DFT results

Crystal	Symmetry	System	measured	Method	Remark	Result
CdI2-type magnesium bromide	P-3m1	-	-	SevenNet-0+D3(BJ) (machine-learned potential)	-	V/N 26.8 A^3/atom
NiWO4	P2/c	+0.75% uniaxial strain along [001]	unstrained NiWO4 (P2/c): ordered moment = 2.25 μB (single crystal, for Ni, single-crystal neutron diffraction)	PBEsol+U	-	highest spin magnetic moment among all atomic sites 1.791 μB
CoNi3Cu8	Pm-3m	-	-	SevenNet-l3i5 (machine-learned potential)	-	E_form 0.43 eV atom⁻¹
elpasolite Cs2NaLuCl6	Fm-3m	-	-	GGA-PBEsol	-	static relative permittivity 9.3
ZrPtS4	P2/m	-	-	rVV10	-	effective mass of electrons 0.42 mₑ
α-cristobalite silica	P41212	-	bulk modulus = 11.5 GPa (single crystal, X-ray diffraction under pressure)	SevenNet-l3i5 (machine-learned potential)	-	bulk modulus K 16 GPa
TaTiB2	R-3m	-	-	rSCAN	-	N(E) within ~0.2 eV of E_F 0.342 states/eV per atom; mean carrier speed at the Fermi energy 7.129 10⁵ m/s
Nb3W3C2N4	Cm	+2.25% equibiaxial strain in (001), other strain components zero	-	r²SCAN	-	mean NN distance 2.193 Å; shortest N–neighbor distance in the first coordination shell 2.186 Å; maximum first-shell N–neighbour separation r_max 2.301 Å
Y2ScInN4	P4mm	-	-	GGA-PBEsol	-	unit cell dimension a 3.352 Å; length of lattice vector c 9.389 Å; ρ 6.195 g cm⁻³; mean NN distance 2.277 Å
Be3CdS2Te2	R3m	-	-	GGA-PBE	-	hole eff. mass (directional harmonic avg.) 0.363 mₑ; G_H 31.95 GPa; Hill Young's modulus E_H 81.44 GPa; elastic stiffness coefficient c11 101.7 GPa; elastic stiffness coefficient c12 39.64 GPa
LaLuO3 (lanthanum lutetium oxide)	P63/mmc	-	-	GGA-PBEsol	-	E_form -3.55 eV atom⁻¹
MgZnO2	P3m1	-	-	r²SCAN	-	E_form -2.25 eV atom⁻¹
Sn4C3Ge	P3m1	-	-	r²SCAN	doubtful: it includes the strain energy of another functional's geometry	E_form 0.75 eV atom⁻¹
NiCu4Zn5	P4/mmm	+1.6% biaxial strain in the (001) plane	-	GGA-PBE	-	calculated E_g 0.00 eV
PdFe	Pm-3m	on the lattice of CoFe	unstrained PdFe (CuAuI type, P4/mmm): ordered moment = 2.85 μB (for Fe)	GGA-PBE	-	N(E) within ~0.2 eV of E_F 1.267 states/eV per atom; mean carrier speed at the Fermi energy 3.124 10⁵ m/s; electron spin polarization in an energy window around E_F -83.42 %; highest spin magnetic moment among all atomic sites 2.813 μB; directionally averaged bare plasma frequency 6.960 eV; direction-averaged ρλ 5.067 10⁻¹⁶ Ω m²
orthorhombic silicon diselenide	-	ε_biax = +0.75% in the (001) plane	SiSe2 (Ibam): a = 6.003 Å (quoted from Pearson's Handbook, on the paper's own axes); unstrained SiSe2 (Ibam): density = 3.65 g/cm³	r2SCAN+D3(BJ)	-	unit cell dimension a 5.989 Å; lattice constant b 9.744 Å; length of lattice vector c 5.837 Å; ρ 3.627 g cm⁻³; mean NN distance 2.281 Å; shortest Si–neighbor distance in the first coordination shell 2.281 Å
TaW4	R-3m	-	-	GGA-PBEsol	-	V/N 15.9 A^3/atom
NiSnO2Cl2	-	sheet, +1.5% uniaxial strain along a shortest lattice vector, other dimensions held	-	rSCAN	-	net magnetic moment μ 0.33 Bohr magnetons per atom
CaNi2P2	I4/mmm	keeping the LaNi2P2 lattice	-	PET-MAD-S 1.6 (machine-learned potential)	doubtful: it relaxed to a cell whose proportions differ from the given one's by over 8%	lowest optical-branch frequency at the BZ center (negative for an imaginary mode) 112.9 cm-1
Ga6Al2PAs7	P3m1	-	-	MACE-MPA-0 (machine-learned potential)	-	V/N 23.3 A^3/atom
GeIn3SbS7	P3m1	keeping the GeBi3SbS7 lattice	-	HSE03	-	calculated E_g 0.90 eV
Al2PAs	R3m	-	-	PET-OMAD-S (machine-learned potential)	-	V/N 21.6 A^3/atom
In5P3As2	Cm	+1.2% [010] uniaxial strain	In5P3As2 (alloy, F-43m): band gap = 0.93 eV (film, 4 K, photoluminescence)	GGA-PBEsol	doubtful: the gap is so narrow that the bands may be crossed or inverted	calculated lowest direct bandgap 0.119 eV
MgCdZn2O4	Amm2	-1.6% [010] uniaxial strain	-	PET-OMat-S (machine-learned potential)	-	V/N 13.9 A^3/atom
CsW3Cl9	P-3	-	-	GGA-PBEsol	-	calculated E_g 0.00 eV
ScGa3O6	R3	+1.5% uniaxial strain along [11-20]	-	MACE-MPA-0 (machine-learned potential)	-	V/N 10.5 A^3/atom
ScTaO4	Cmmm	on the lattice of YTaO4	-	r2SCAN0	-	calculated E_g 5.07 eV
ZrGeSiO6	P2	P = 10 GPa	-	r²SCAN	-	effective mass of electrons 0.60 mₑ
ZrNbF6	I4/mmm	-	-	GGA-PBEsol	-	V/N 17.6 A^3/atom
rock-salt vanadium nitride	-	-	VN (Fm-3m): bulk modulus = 268 GPa (single crystal, film, Voigt-Reuss-Hill average of measured single-crystal elastic constants)	GGA-PBE	-	bulk modulus K 314 GPa
PdBi2	Pnnm	-	-	GGA-PBE	-	N(E) within ~0.4 eV of E_F 0.481 states/eV per atom
Fe2Pt3Co3	P4mm	-	-	SevenNet-l3i5 (machine-learned potential)	-	elastic stiffness coefficient c44 101.5 GPa; ν (Hill average) 0.344; longitudinal acoustic velocity (polycrystalline average) 4.772 km s⁻¹; transverse sound velocity v_t of the polycrystalline aggregate 2.325 km s⁻¹; Θ_D (elastic) 332.8 K